AlC₂HfTa₂ [P6₃/mmc, hexagonal] by DFT-LDA → density of states within about 0.4 eV of the Fermi energy 0.279 states/eV per atom
Al₄CoGe₂Sc₂ [I4/mmm, tetragonal], Cu_{Ge}, 1/8 substitution by vdW-DF3-opt1 → density of states within about 0.4 eV of the Fermi energy 0.375 states/eV per atom
Ge₂Ni₉Pb [P-3m1, trigonal] by r2SCAN+rVV10 (remark: doubtful: the average over energy may be far from the value at the Fermi level itself, and can even change the other way) → density of states within about 0.4 eV of the Fermi energy 0.721 states/eV per atom
CN₂Ti₂V [I4/mmm, tetragonal], neutral N_{C}, 30-atom supercell by DFT (PBEsol) → density of states within about 0.4 eV of the Fermi energy 0.440 states/eV per atom
orthorhombic CaMoO₃, Ta_{Mo}, 1/8 substitution by DFT-LDA → density of states within about 0.4 eV of the Fermi energy 0.475 states/eV per atom
AlCCr₂ [R3m, rhombohedral], Ti_{Cr} (site 2 of 2), 1/14 substitution by vdW-DF-cx → density of states within about 0.4 eV of the Fermi energy 0.834 states/eV per atom
GeV₆W [Pm-3, cubic], Mo_{W}, 1/4 substitution by r2SCAN meta-GGA → density of states within about 0.4 eV of the Fermi energy 0.861 states/eV per atom
CMoNTa [P-3m1, trigonal], neutral Oᵢ, 32-atom supercell by MVS → density of states within about 0.4 eV of the Fermi energy 0.337 states/eV per atom
NiYZn₁₁ [P-1, triclinic] by r2SCAN+rVV10 → density of states within about 0.4 eV of the Fermi energy 0.345 states/eV per atom
NbCo2 [Fd-3m], Na substituting for Nb, 1 in 8 by HSE06 hybrid DFT → density of states within about 0.4 eV of the Fermi energy 0.489 states/eV per atom, spin polarization P close to the Fermi level 7.99 %, maximum atom-resolved spin moment 2.144 μB
C₅MoW₄ [P-6m2, hexagonal], O_{C} (site 1 of 3), doped with 20% oxygen by rSCAN → density of states within about 0.4 eV of the Fermi energy 0.170 states/eV per atom
In₃La₂MgZn₄ [C222, orthorhombic], Cd_{In} (4-fold site), 1/9 substitution by HSE06 hybrid DFT → density of states within about 0.4 eV of the Fermi energy 0.344 states/eV per atom
La₆RhTe₂ [P-62m, hexagonal] by HSE06 hybrid DFT → density of states within about 0.4 eV of the Fermi energy 0.755 states/eV per atom
Au₂Bi₄Rh [C2/m, monoclinic], neutral Bi_{Rh}, 28-atom supercell by HISS → density of states within about 0.4 eV of the Fermi energy 0.388 states/eV per atom
Pt₃S₃Se₂Te [P3m1, trigonal], neutral Fᵢ, 36-atom supercell by HSE06+D3(BJ) → density of states within about 0.4 eV of the Fermi energy 0.101 states/eV per atom
B₄Fe₄PdPt [P4/m, tetragonal] by r2SCAN+SOC → density of states within about 0.4 eV of the Fermi energy 0.574 states/eV per atom, maximum atom-resolved spin moment 2.636 μB, maximum absolute m_orb over all atomic sites 0.052 μB, mixing energy relative to Fe₂PdB₂ and Fe₂PtB₂ in the P4/mbm structure 1.725 meV per atom
Co₆Ga₅Ge [Cmmm, orthorhombic], neutral V_{Ga} (site 1 of 3), 36-atom supercell by r2SCAN+rVV10 (remark: doubtful) → density of states within about 0.4 eV of the Fermi energy 0.461 states/eV per atom, spin polarization P close to the Fermi level 16.93 %, total spin moment ms of the cell 5.654 μB, maximum atom-resolved spin moment 0.962 μB
FeSb₃SeTe₃Y₈ [R-3m, rhombohedral] by r2SCAN meta-GGA → density of states within about 0.4 eV of the Fermi energy 0.531 states/eV per atom, mixing energy relative to Y₈FeSb₃Te₄ and Y₈FeSb₃Se₄ in the R-3m structure 43.36 meV per atom
CGaMo₂ MAX phase [P6₃/mmc, hexagonal], Co_{Mo}, 1/16 substitution by optB88-vdW → density of states within about 0.4 eV of the Fermi energy 0.602 states/eV per atom
Zr2Ti3VC6 [P4/mmm] by HSE06 hybrid DFT → density of states within about 0.4 eV of the Fermi energy 0.190 states/eV per atom
Ag₇Au₂PdSn₂ [Cm, monoclinic] by r2SCAN meta-GGA → density of states within about 0.4 eV of the Fermi energy 0.276 states/eV per atom
Mo2Ir5Pt [Amm2] by revTPSS → density of states within about 0.4 eV of the Fermi energy 0.780 states/eV per atom
Fe₃O₃Se₂Sr₂ [Pbam, orthorhombic] by r2SCAN meta-GGA → density of states within about 0.4 eV of the Fermi energy 0.272 states/eV per atom, spin polarization P close to the Fermi level -85.84 %, maximum atom-resolved spin moment 3.487 μB; vs experiment: ordered moment = 3.38 μB (for Fe, 20 K, neutron powder diffraction)
Y2IrSi2 [C2/m] by r2SCAN meta-GGA → density of states within about 0.4 eV of the Fermi energy 0.556 states/eV per atom